{"formula": "PdSeS", "sg": "P21/c, monoclinic", "case": "shear strain of +2.25% between the [010] and [100] directions", "experiment": "unstrained PdSeS (alloy, Pbca): band gap = 0.65 eV", "xc": "AM05", "calculated VBM–CBM gap [eV]": 0.0}
{"formula": "rock-salt InN", "experiment": "InN (F-43m): highest zone-centre phonon = 457 cm⁻¹ (film, Raman scattering)", "xc": "LDA", "remark": "without LO-TO splitting", "maximum zone-center phonon frequency (no LO-TO splitting) [cm-1]": 278}
{"formula": "MoW2Nb2S10", "case": "2D slab", "xc": "r2SCAN", "calculated VBM–CBM gap [eV]": 0.0}
{"formula": "Heusler SnAg2Li", "xc": "LDA", "mean density of states in a window of roughly ±0.2 eV centred on EF [states/eV per atom]": 0.222, "mean carrier speed at the Fermi energy [10⁵ m/s]": 12.47}
{"formula": "Rh3AgPt", "sg": "R3m, rhombohedral", "xc": "PBE", "crystal density [g/cm3]": 13.49, "mean nearest-neighbor separation [Å]": 2.712, "lattice constant a [Å]": 2.764, "c-axis lattice parameter [Å]": 34.14, "average distance from the Rh site to its 12 nearest neighbors [Å]": 2.762}
{"formula": "GaAs", "experiment": "band gap = 1.35 eV (ZnS type, 298 K)", "xc": "HSE06", "calculated Eg^dir [eV]": 1.364}
{"formula": "Ga2B2N3As", "sg": "Pmm2, orthorhombic", "xc": "LDA", "volume [Å^3/atom]": 13}
{"formula": "NiPtSi2", "sg": "Pm, monoclinic", "xc": "MACE-MPA-0 (machine-learned potential)", "formation energy [eV/atom]": -0.6}
{"formula": "GaAlNAs", "sg": "Pc, monoclinic", "xc": "PBE", "average distance from the As site to its 4 nearest neighbors [Å]": 2.434}
{"formula": "ordered In0.625Ga0.375Te", "sg": "C2, monoclinic", "case": "+1.6% equibiaxial strain in (100)", "xc": "PBEsol", "E_strained − E_unstrained [meV atom⁻¹]": 2.255, "average in-plane stress (σxx + σyy)/2 (tensile > 0) [GPa]": 0.872}
{"formula": "SnZrSr2O6", "sg": "P4/mmm, tetragonal", "xc": "rigid-ion Morse (force field)", "polycrystalline shear modulus in the Voigt-Reuss-Hill approximation [GPa]": 96.27, "E_Hill [GPa]": 242.3, "C11 [GPa]": 289.3, "C12 [GPa]": 129.7, "C13 [GPa]": 79.88, "C33 [GPa]": 348.6}
{"formula": "hexagonal BN", "xc": "GFN1-xTB (tight binding)", "lowest zone-center optical phonon frequency (negative if imaginary) [cm-1]": 18.36}